Simulation summary

* Ta2O5 (I4/mmm), under an applied pressure of 1.5 GPa: GGA-PBEsol computed smallest direct gap 1.597 eV [lab value: Ta2O5 (Amm2) at ambient pressure: band gap 4.0 eV (powder, diffuse reflectance)]
* MoSSe, free-standing 2D crystal: GGA-PBE lowest optical phonon at the zone centre (negative if imaginary) 194.2 cm⁻¹
* Li4InGe (P-6m2): PET-MAD-S 1.6 (machine-learned potential) elastic constant C44 3.98 GPa, Poisson's ratio (Hill average) 0.307
* Ge4SSeTe2 (Pm), -2.4% biaxial strain in the (001) plane: GGA-PBEsol computed band gap 0.00 eV
* K2NiF6 (Fm-3m): GGA-PBEsol volume 14.5 Å³ per atom
* Sc2AlN3 (C2/c), +0.5% biaxial strain in the (100) plane: GGA-PBEsol longest distance from Al to its first shell of neighbours 2.219 Å, strain normal to the (100) plane -0.219 %
* Pb2HfTiO6 (Pmm2), (001) biaxial strain, ε = -0.8%: GGA-PBE lowest optical phonon at the zone centre (negative if imaginary) 33.27 cm⁻¹, mean electronic relative permittivity 6.218, long-wavelength refractive index (mean over directions) 2.494
* NbWMo2Se8 (P-6m2): r²SCAN density of states within about 0.4 eV of the Fermi level 0.212 states/eV per atom
* PbTiCO (P3m1): rev-vdW-DF2 (remark: without LO-TO splitting) top optical phonon 574 cm⁻¹
* HfTaTi2Si4 (Pmmm), at 12 GPa: LAK volume 14.7 Å³ per atom
* GeSn3O4 (P4mm): vdW-DF-cx (remark: doubtful) hole mass (harmonic mean over directions) 0.957 m_e
* TiVSiGe (Pmm2): GGA-PBEsol density of states within about 0.2 eV of the Fermi level 0.666 states/eV per atom
* MgSnN2 (R3m), on the lattice of MgGeN2: HSE06 computed band gap 1.48 eV [lab value: unstrained MgSnN2 (alloy, Fm-3m): band gap 2.3 eV]
* Fe2CoPd2Ni3 (Pmm2): EAM (force field) shear modulus (Hill average) 51.54 GPa, Young's modulus (Hill average) 139.0 GPa
* Ga4Al3P7 (R3m): GGA-PBEsol computed smallest direct gap 1.766 eV
* RbZn2BO3H2 (R32): AM05 energy of formation -1.33 eV per atom
* Ga2BAs3 (P3m1): GGA-PBEsol (remark: doubtful: the gap is so narrow that the bands may be crossed or inverted) computed smallest direct gap 0.084 eV
* Pt4Tl2Bi3Br3, sheet, on the lattice of Pt4Tl2Bi3I3: GGA-PBE (remark: doubtful) electron affinity 3.78 eV
* CsCl-type CsBr, (110) biaxial strain, ε = +1.2%: PET-OMAD-S (machine-learned potential) (remark: without LO-TO splitting) top optical phonon 68 cm⁻¹ [lab value: unstrained CsBr (Pm-3m): highest zone-centre phonon 76.39 cm⁻¹ (measured phonon dispersion)]
* AuSn3 (I4/mmm): GGA-PBEsol mean distance to the nearest neighbour 3.189 Å, lattice constant a 4.658 Å, mean distance from the Sn site to its 12 nearest neighbours 3.224 Å
* Mn2AsCl (P4mm), under biaxial strain of +2.4% in the (001) plane, other dimensions fixed: rev-vdW-DF2 mean distance to the nearest neighbour 2.449 Å, shortest distance from As to its first shell of neighbours 2.466 Å, longest distance from As to its first shell of neighbours 2.466 Å
* Mg2GaVP4 (I-4), (100) biaxial strain, ε = +2%: PET-OMAD-S (machine-learned potential) volume 22.2 Å³ per atom
* WGeNi (I4mm): PW91 mean Fermi velocity 3.007 10⁵ m/s
* Ba2BiNbO6 (P4/mmm): r²SCAN density of states within about 0.2 eV of the Fermi level 0.125 states/eV per atom